Formula & Symmetry & Case & Method & Calculated electronic band gap [eV] & experiment \\
\hline
alpha-GaN & - & - & GW (G0W0 from PBE) & 2.83 & band gap 3.45 eV (hexagonal) \\
CsCl-type LiAg & Pm-3m & - & r2SCAN+D4 & 0.00 & - \\
cuprite Cu$_2$O & - & - & GW (G0W0 from PBE) & 1.00 & band gap 2.0 eV (cuprite) \\
Mg$_3$P$_2$ & P-3m1, no. 164 & - & hybrid DFT (HSE06) & 1.82 & Mg3P2 (Ia-3): band gap 1.6 eV (approximate value) \\
ordered In$_{0.125}$Ga$_{0.625}$Al$_{0.25}$Te & P3m1, no. 156 & - & PBE0@PBE & 1.28 & - \\
CoNi3GeSi3 & Pm & on the lattice of PdNi3GeSi3 & DFT (PBEsol) & 0.00 & - \\
ordered Ta$_{0.5}$Nb$_{0.5}$VO$_5$ & Pm, no. 6 & 5 GPa & DFT (r2SCAN) & 2.07 & - \\
RuPtInSb & Cm & +2.4% biaxial strain in the (001) plane & DFT (r2SCAN) & 0.00 & - \\
PtNa$_2$O$_6$ & R-3, no. 148 & - & DFT (PBEsol) & 0.87 & - \\
NbHf$_2$Sc & Pmm2, no. 25 & (001) biaxial strain, ε = -2% & DFT-LDA & 0.00 & - \\
ZnCu$_7$ & P2/m, no. 10 & +1.6% biaxial (001) strain at constant perpendicular cell length & PW91 & 0.00 & - \\
BAl2N3 & P3m1 & - & GW (G0W0 from PBEsol) & 4.48 & - \\
2H-SnS2 & P-3m1 & -1.6% biaxial strain in the (0001) plane & PBE+D3 & 1.32 & unstrained SnS2 (berndtite, P-3m1): band gap 2.1 eV \\
ordered Hf$_{0.5}$Zr$_{0.5}$Se$_2$ & I-4m2, no. 119 & (001) biaxial strain, ε = +2.25% & DFT (PBEsol) & 0.00 & - \\
wolframite-type ScTaO4 & P2/c & - & DFT (PBE) & 3.98 & - \\
ZnMgPI & P3m1, no. 156 & +1.6% biaxial (0001) strain at constant perpendicular cell length & hybrid DFT (HSE06) & 1.67 & - \\
2H-WSe2 & P63/mmc & - & HSE06@PBE & 1.26 & band gap 1.25 eV (an indirect gap, at an unstated temperature) \\
Sn$_2$PbSrO$_6$ & P4/mmm, no. 123 & same cell size and shape as SrCaSn$_2$O$_6$ & DFT-LDA & 1.24 & - \\
MoO$_2$ & - & 2D form & DFT (PBEsol) & 0.99 & - \\
tausonite (TiSrO$_3$) & - & (001) biaxial strain, ε = +1.5% & DFT (r2SCAN) & 2.24 & unstrained TiSrO3 (Pm-3m): band gap 3.2 eV (298 K) \\
greenockite (CdS) & - & +2.4% [0001] uniaxial strain & HSE06@PBE & 2.04 & unstrained CdS (P63mc): band gap 2.42 eV (bulk) \\
Al$_2$Ga$_6$NP$_7$ & Pm, no. 6 & (100) biaxial strain, ε = +1.6% & HSE06@PBE & 1.44 & - \\
ordered Ge$_{0.875}$Si$_{0.125}$ & Pmm2, no. 25 & (100) biaxial strain, ε = +1.5% & GFN1-xTB (tight binding) & 0.00 & - \\
HfSnSSe3 & - & sheet, +3% biaxial strain in its plane & hybrid DFT (HSE06) & 0.82 & - \\
TiO$_2$-II & Pbcn, no. 60 & (010) biaxial strain, ε = -1% & GFN1-xTB (tight binding) & 2.07 & TiO2 (Pbcn): band gap 3.18 eV (powder, nanostructure, valence-loss EELS and UV-VIS diffuse reflectance) \\
orthorhombic perovskite TiBaO$_3$ & - & (001) biaxial strain, ε = -2.4% & DFT (PBEsol) & 2.01 & unstrained TiBaO3 (tetragonal, P4mm): band gap 3.2 eV \\
Pt$_3$SSe$_5$ & - & 2D form & hybrid DFT (HSE06) & 2.07 & - \\
Mo$_2$As$_3$ & C2/m, no. 12 & - & DFT (PBEsol) & 0.00 & - \\
ScFeO$_3$ & R32, no. 155 & 4 GPa & hybrid DFT (HSE06) & 4.05 & - \\
Al2B4N5P & Cm & at 0.5 GPa & DFT-LDA & 0.00 & - \\
HfTa2MoC4 & R3m & +1.5% uniaxial strain along [1-100] & WC & 0.00 & - \\
SbBN$_2$ & P-3m1, no. 164 & - & optB88-vdW & 1.56 & - \\